According to HSE06, Be2SiO4 in R-3 has a computed minimum direct band gap of 7.94 eV. When Be2SiO4 (R-3) is measured, the band gap is 8.5 eV (single crystal, 300 K, estimate from VUV reflection and luminescence excitation spectra).
According to r²SCAN, HgPd8K3 in P6_3/mmc has a mass density of 8.17 g/cm³, a formation energy ΔEcp relative to the most competing phases of 47 meV atom⁻¹, an energy of cohesion of 3.06 eV per atom and a DOS(EF) of 0.63 per eV per atom.
At the r2SCAN+rVV10 level, AlMg2NaTe4 in I-42m shows an average volume per atom of 33.5 Å³ per atom.
At the r2SCAN+U level, zircon-type VScO4 shows a magnetic moment per atom of 0.00 μ_B/atom.
According to r²SCAN, Pt3Cu2Ga2 in Ibam has a rigidity modulus of 49 GPa and a Young modulus of 134 GPa.
At the HSE06+D3 level, Cd5(SH)S4Cl in Pmn21 shows a computed VBM–CBM gap of 2.42 eV.
According to the study of adsorption in HSE06 (starting from r2SCAN's structures), the (0001) surface of Al3Hf2C4 in P6_3/mmc has an O adsorption energy (HSE06) of -1.34 eV.
At the r²SCAN level, a neutral N vacancy in ThCN in C2/m (N-rich) shows a defect formation energy of 3.52 eV.
According to r²SCAN, Ta15C14 in Immm has a rigidity modulus of 209 GPa and a Young modulus of 515 GPa.
At the r²SCAN level, the (111) surface of AcN2 in C2/c shows a H2 adsorption energy ΔE_ads in the molecular state from r2SCAN of -0.14 eV.
At the r2SCAN+rVV10 level, Ca2P2O7 in C2/c shows an average volume per atom of 12.8 Å³ per atom. As measured, Ca2P2O7 (P41) has a volume of 12.27 Å³/atom (diffraction).
At the r²SCAN level, Al3MnSc2 in P6_3/mmc shows an E_form of -0.50 eV per atom.
At the r²SCAN level, Sr8O9 in Pmma shows an average volume per atom of 16.8 Å³ per atom.
At the r2SCAN+rVV10 level, the (0001) surface of K2TeO3 in P-3 shows a valence band maximum below the vacuum level of 4.23 eV.
At the r²SCAN level, interstitial helium in hexagonal Nb5Ge3 shows an Eb of one added He atom of -1.90 eV, an excess volume of the cell with one added He atom over the pristine cell of 3.7 Å3 and a Δμ_tot of the cell upon incorporation of a single He atom of 0.00 μB.
According to r²SCAN, MoLa6Sb2 in P-62m has a magnetic moment per atom of 0.31 μ_B/atom.
According to HSE06, Cs2HfO3 in Cmce has an average volume per atom of 25.2 Å³ per atom.
According to r²SCAN, a neutral vacancy on the aluminum sublattice in AlPtTa in P6_3/mmc (Al-rich limit) has a defect formation energy of 2.38 eV.
At the HSE06 level, SnMnO4 in P2_1/c shows a computed minimum direct band gap of 2.62 eV and a computed Eg (with SOC) of 2.62 eV.
According to r²SCAN, Rb10Cs4Si4Te3F24 in R-3m has a magnetic moment per atom of 0.00 μ_B/atom.
According to PBEsol, SnIr3Sc4 in P4/mmm has a magnetic moment per atom of 0.00 μ_B/atom.
At the r2SCANh level, W7In8Se15S7 in R3 shows a computed VBM–CBM gap of 1.12 eV.
According to HSE06, GdNaO2 in R-3m has a computed VBM–CBM gap of 5.59 eV.
According to r²SCAN, Hf7Pt2N6 in P6_3/mmc has a rigidity modulus of 115 GPa and a Young modulus of 297 GPa.
According to r2SCAN+rVV10, Ag3VS4 in Pmn21 has an average volume per atom of 21.6 Å³ per atom.
At the r²SCAN level, Hf3Ti3C4Bi2 in P3m1 shows an E_form of -0.79 eV per atom.
According to r²SCAN, PtPd2B in C2/c has an average volume per atom of 13.3 Å³ per atom.
According to r2SCAN+rVV10, the (20-21) surface of CoTh in P6_3/mmc (NM calculation) has a surface energy γ of 1.61 J/m2.
At the the study of a defect (r2SCAN+rVV10, against HSE06's band edges) level, interstitial hydrogen in Be3MgPo2Te2 in Pmm2 shows a formation energy of the defect with the Fermi level at mid-gap, under growth conditions that favour it of 1.32 eV.
According to r²SCAN, T2-Al2MgC2 has an average volume per atom of 11.4 Å³ per atom. When it is measured, the volume is 11.49 Å³/atom (298 K, diffraction).
At the r²SCAN level, FeRuIrGe in P4/nmm shows an E_form of -0.14 eV per atom.
According to r²SCAN, ScPmO3 in Pnma has a mass density of 6.18 g/cm³ and a formation energy ΔEcp relative to the most competing phases of -34 meV atom⁻¹.